According to r2SCAN+rVV10, Ni5LiP [P4/mmm] (+1.5% uniaxial strain along [110]) has a mean atomic volume of 11.0 Å³ per atom. According to DFT (PBEsol), SnO$_{2}$ [P2$_{1}$/c, monoclinic] has a mean atomic volume of 13.9 Å³ per atom. In the lab, SnO2 (P42/mnm) shows a volume of 11.91 Å³/atom (diffraction). At the DFT (LDA) level, MgNa$_{2}$SnS$_{4}$ [I$\bar{4}$, tetragonal] (in the MgNa$_{2}$SnSe$_{4}$ lattice) shows a hole effective mass (harmonic mean over directions) of 0.732 m_0. At the GAM level, Ti$_{4}$N [Cmce, orthorhombic] shows an average DOS within approximately ±0.2 eV of the Fermi level of 0.662 states/eV per atom. According to DFT (PBEsol), Mn$_{16}$GaGe [C2/m, monoclinic] (remark: without LO-TO splitting) has a maximum zone-center phonon frequency (no LO-TO splitting) of 324 cm^-1. According to DFT (PBEsol), Cd4Mg3S6Se [R3m] has a formation energy from the elements of -0.93 eV per atom. At the rev-vdW-DF2 level, Ba$_{2}$SnI$_{6}$ [R$\bar{3}$m, rhombohedral] shows an electron effective mass of 0.46 m_0. According to PET-MAD-S 1.6 (machine-learned potential), Te [Pm$\bar{3}$m, cubic] has a bulk elastic modulus of 48 GPa. When Te (P3121) is measured, the bulk modulus is 23 GPa (measurement temperature between 1 and 300 K). At the DFT (PBEsol) level, CeCoSb$_{2}$ [P4/nmm, tetragonal] (biaxial ε$_{∥}$ = +0.8%, (110) plane) shows a lattice parameter a of 4.323 Å, a cell length c of 9.436 Å, a ρ of 8.334 g/cc, a nearest-neighbor distance averaged over all atoms of 2.805 Å, a smallest first-neighbour distance of cobalt of 2.550 Å and a distance from Co to its farthest first-shell neighbor of 2.550 Å. According to r2SCAN+rVV10, Sr$_{2}$ZrPbO$_{6}$ [P2$_{1}$/c, monoclinic] (remark: doubtful: it includes the strain energy of another functional's geometry) has a formation energy from the elements of -2.87 eV per atom. At the hybrid DFT (HSE06) level, SrLa$_{2}$SnO$_{6}$ [R3, rhombohedral] (+2% (0001) biaxial strain, out-of-plane dimension fixed) (remark: doubtful) shows a hole effective mass (harmonic mean over directions) of 1.735 m_0. According to DFT (r2SCAN), Pt$_{2}$AgCu$_{3}$ [P4/mmm, tetragonal] has a bulk elastic modulus of 176 GPa.